First-principles data

Ag2ZnBr4 (I-4, #82) by LDA => volume per atom 26.5 Å³ per atom
Ta2MoPd (Fm-3m, #225) by PBEsol => volume per atom 16.3 Å³ per atom
TiN (titanium nitride) (P-6m2, #187) by PET-OMat-S (machine-learned potential) => volume per atom 9.9 Å³ per atom; vs observed: TiN (Fm-3m): volume = 9.49 Å³/atom (diffraction)
Mg2Al2S3Te2 (P-3m1) by MACE-MPA-0+D3(BJ) (machine-learned potential) => volume per atom 23.8 Å³ per atom
La2IrTe (R-3m, #166) by PET-OMat-S (machine-learned potential) => volume per atom 30.5 Å³ per atom
Cu6SnWSeS7 (R3m, #160) by PET-MAD-S 1.6 (machine-learned potential) => volume per atom 20.2 Å³ per atom
RuCuIn (P4/nmm) by PET-MAD-S 1.6 (machine-learned potential) => volume per atom 15.2 Å³ per atom
P (phosphorus) (Amm2, #38), (001)-plane biaxial strain: -1% by rev-vdW-DF2 => volume per atom 20.6 Å³ per atom; vs observed: unstrained P (Cmce): volume = 19.03 Å³/atom (293 K, diffraction)
BeHf (Cmcm, #63) by SCAN => volume per atom 15.2 Å³ per atom
AgAs (P-3m1) by PET-OMat-S (machine-learned potential) => volume per atom 22.7 Å³ per atom
MgCa2F6 (P-31m, #162), uniaxial strain ∥ [0001]: +1.5% by r2SCAN => volume per atom 13.5 Å³ per atom
L10 TaIr by r2SCAN => volume per atom 15.8 Å³ per atom; vs observed: TaIr (Pmma): volume = 15.47 Å³/atom (diffraction)
YScIn2N4 (P2/m, #10) by PBEsol => volume per atom 12.6 Å³ per atom
Tl6Si5 (R-3c, #167) by PET-MAD-S 1.6 (machine-learned potential) => volume per atom 25.9 Å³ per atom
HgInAsSe (Cm) by PBEsol => volume per atom 28.5 Å³ per atom
Ge7Si9 (R3m) by r2SCAN => volume per atom 21.2 Å³ per atom
blue gold (AuIn2) by PBEsol+D3 => volume per atom 22.6 Å³ per atom; vs observed: volume = 22.91 Å³/atom (diffraction)
HgS (mercury sulfide) (P42/mnm, #136) by r2SCAN => volume per atom 27.3 Å³ per atom; vs observed: HgS (F-43m): volume = 25.05 Å³/atom (diffraction)
MoRu3 (P63/mmc) by MACE-MPA-0 (machine-learned potential) => volume per atom 14.5 Å³ per atom
Hf3In2Al (P4/mmm, #123) by r2SCAN => volume per atom 20.4 Å³ per atom
InAuO2 (P63/mmc, #194) by PBEsol => volume per atom 14.6 Å³ per atom
BeZn3Te3S (Cm, #8) by PBEsol => volume per atom 23.9 Å³ per atom
EuPo (Fm-3m) by HSE12 => volume per atom 39.2 Å³ per atom; vs observed: volume = 37.93 Å³/atom (diffraction)
L12 TiPd3, (111)-plane biaxial strain: -0.75% by SevenNet-l3i5 (machine-learned potential) => volume per atom 15.0 Å³ per atom; vs observed: unstrained TiPd3 (Pm-3m): volume = 13.94 Å³/atom (diffraction)